- WMoSe4 (P-6m2), Sb substituting for Mo, under -1.6% of biaxial strain in the (0001) plane, 1 in 4: DFT-LDA calculated gap between filled and empty levels 0.000 eV
- Ni4As3Se5 (R3), neutral antisite As on the Ni sublattice (As_Ni) (next to 3 As and 3 Se), 24-atom cell, from the pure elements: PET-OMat-S (machine-learned potential) formation energy 1.68 eV
- CuLiH2 (I-42d): DFT (PBE) volume 8.6 Å³ per atom
- MnFePtCo (P4mm), (110) surface, 8.0 Å film: DFT (PBEsol) mean distance to the nearest neighbour 2.449 Å, distance between the film's outermost nuclei 6.297 Å, shortest distance between two atoms 2.320 Å
- NbTa5C3N3(010) surface (Amm2), 4.5 Å film: r2SCAN meta-GGA mean distance to the nearest neighbour 2.006 Å, distance between the film's outermost nuclei 3.494 Å, shortest distance between two atoms 1.980 Å
- cotunnite-type calcium dihydride(010) surface (Pnma), 8.8 Å film: DFT (PBEsol) calculated smallest direct gap 3.177 eV
- Al2LiNaO4 (C2221): DFT (PBEsol) mean electronic relative permittivity 2.698, long-wavelength refractive index (mean over directions) 1.643
- MoTaC2 (Imm2): DFT (PBE) density of states within about 0.4 eV of the Fermi level 0.526 states/eV per atom
- SnCuAg2(100) surface (Pmn21), 9.5 Å film: DFT (PBE) work function 4.45 eV
- Al3InN4 (Pm): HSE06 hybrid DFT calculated widest gap near the Fermi level 3.212 eV, calculated gap between filled and empty levels 3.212 eV
- TiHfS2Se2 (P2/m), 2D slab, 3 layers: r2SCAN+D3(BJ) cleavage energy 0.39 J/m²
- GaAlAu (F-43m): PET-MAD-S 1.6 (machine-learned potential) lowest optical phonon at the zone centre (negative if imaginary) 149.6 cm⁻¹
- GeSiO4 (C2), N replacing O (N_O) (site 2 of 5), 1 in 24: PBEsol+D3(BJ) net spin moment of the cell 1 μB, largest spin moment on one atom 0.706 μB
- Pd2Co2Fe(100) surface (C2/m), 10.9 Å film: DFT (PBEsol) work function 4.88 eV
- cobaltic chloride (P63/mcm): rev-vdW-DF2 volume 21.2 Å³ per atom
- CuRh2N2Cl2 (R3m), neutral Cu-on-Rh antisite (site 2 of 2), 28-atom cell: DFT (PBEsol) density of states within about 0.4 eV of the Fermi level 0.502 states/eV per atom
- yttrium orthotantalate (P21), F replacing O (F_O) (next to 2 Ta), 6.25% F: DFT (PBEsol) calculated widest gap near the Fermi level 3.233 eV, calculated gap between filled and empty levels 0.000 eV; vs measured: undoped YTaO4 (phase not stated): optical gap 5.1 eV (absorbance spectrum)
- hafnium(IV) carbide, film with its surfaces parallel to the (110) planes, about 14 Å thick, with Zr for the outermost Hf: DFT (PBE) calculated band gap 0.00 eV
- In2Hg(100) surface (I4/mmm), 8.6 Å film: DFT (PBE) work function 3.64 eV
- SnHfS2Se2 (Pm): MACE-MPA-0+D3(BJ) (machine-learned potential) volume 23.8 Å³ per atom
- FeSi-type ruthenium monosilicide(001) surface (P213), 7.1 Å film: r2SCAN meta-GGA (remark: doubtful: it includes the strain energy of another functional's geometry) surface energy 2.30 J/m²
- Si7C6Ge (Imm2), In replacing Si (In_Si) (site 3 of 4), 7.14% In: PBE+D3 (remark: doubtful: the k-mesh, or the interpolation on it, may be too coarse) density of states within about 0.4 eV of the Fermi level 0.032 states/eV per atom
- tantalum disulphide (R-3m): rev-vdW-DF2 volume 19.2 Å³ per atom; vs measured: TaS2 (Fmm2): volume 35.06 Å³/atom (diffraction)
- Nb2TaCN2 (Immm): DFT-LDA lattice constant a 3.103 Å, lattice constant b 4.379 Å, lattice constant c 9.305 Å, density 10.69 g/cm³, mean distance to the nearest neighbour 2.171 Å, shortest distance between two atoms 2.161 Å